Simulation summary

Crystal, Space group, Case, experiment, Functional, Valence band maximum below the vacuum level [eV]
α-MgCl2, R-3m, "sheet, 3 layers", -, DFT-LDA, 8.25
ZnBi2Te4, R-3m, "sheet, 2 layers", -, rev-vdW-DF2, 4.98
(100) SnTiSr2O6 surface, P4/mbm, 11.3 Å thick film, -, r²SCAN, 6.53
Ag2ReCl6, R-3, "sheet, 2 monolayers", -, HSE06@PBE, 7.21
(11-20) ordered CdS0.5Se0.5 surface, R3m, 4.3 Å thick film, -, WC, 5.92
Hf4SeS7, -, sheet, -, GGA-PBEsol, 6.15
Ta2O5, Cmmm, "(010) surface, 13.0 Å film", -, GGA-PBEsol, 5.64
(001) SnHfO4 surface, P2/c, 5.3 Å thick film, -, GGA-PBE, 5.93
SnSb2Te4, -, sheet, -, GGA-PBE, 4.95
(11-20) ordered In0.5Ga0.5Sb surface, P3m1, 6.7 Å thick film, -, GGA-PBEsol, 4.94
rhombohedral Sb2Se3, -, "sheet, number of layers: 1", "Sb2Se3 (orthorhombic, Pbnm setting, Pnma): ionisation energy 5.13 eV ((100) face, XPS valence band edge and secondary electron cut-off)", PBE+D3(BJ), 5.39
(100) Bi2Sr4O surface, I4/mmm, 10.1 Å thick film, -, GGA-PBEsol, 2.24